* O$_{3}$PbZr (Amm2), +1.5% biaxial strain in the (100) plane: DFT-PBEsol volume 14.7 Å³/atom [experiment: unstrained O3PbZr (Amm2): volume 14.36 Å³/atom (diffraction)]
* FeMnNi$_{2}$ (Imm2), +1.5% biaxial strain in the (001) plane: DFT-PBEsol density of states within about 0.4 eV of the Fermi level 1.375 states/eV per atom, largest spin moment on one atom 2.329 μB, energy relative to the unstrained cell 4.150 meV/atom, mean in-plane stress, positive in tension 3.906 GPa
* fluorite-type PtAl2 (Fm-3m): DFT-PBE density of states within about 0.2 eV of the Fermi level 0.399 states/eV per atom, mean Fermi velocity 9.964 10⁵ m/s, shear modulus (Hill average) 37.77 GPa, Young's modulus (Hill average) 103.0 GPa, elastic constant C11 169.3 GPa, elastic constant C12 103.3 GPa
* ordered Sn$_{0.5}$Ge$_{0.25}$Si$_{0.25}$O$_{2}$ (P3m1): DFT (r2SCAN) theoretical smallest direct gap 2.445 eV
* HIV (P6$_{3}$/mmc): DFT-PBEsol volume 22.6 Å³/atom
* PdPt$_{3}$Si$_{4}$ (Pm), +2.25% biaxial strain in the (010) plane: DFT (LDA) theoretical band gap 0.00 eV
* MoN$_{4}$TaW$_{2}$ (P$\bar{3}$m1), -2.4% biaxial strain in the (0001) plane, other dimensions held: DFT (r2SCAN) (remark: doubtful) energy relative to the unstrained cell 34.34 meV/atom
* W4AlS8 (F-43m): PET-OMat-S (machine-learned potential) shear modulus (Hill average) 40.73 GPa, Young's modulus (Hill average) 106.4 GPa, elastic constant C11 138.2 GPa, elastic constant C12 68.42 GPa, elastic constant C44 45.16 GPa, Poisson's ratio (Hill average) 0.306
* BiTi (Fm$\bar{3}$m): DFT-PBEsol volume 22.9 Å³/atom
* YScN2 (P4/mmm): DFT-PBE (remark: doubtful: it includes the strain energy of another functional's geometry) formation energy -1.73 eV/atom
* GeSiC2 (P-6m2), at 2 GPa: revPBE+D3(BJ) volume 13.5 Å³/atom
* CuO$_{2}$Zn (P3m1): DFT-PBEsol formation energy -0.92 eV/atom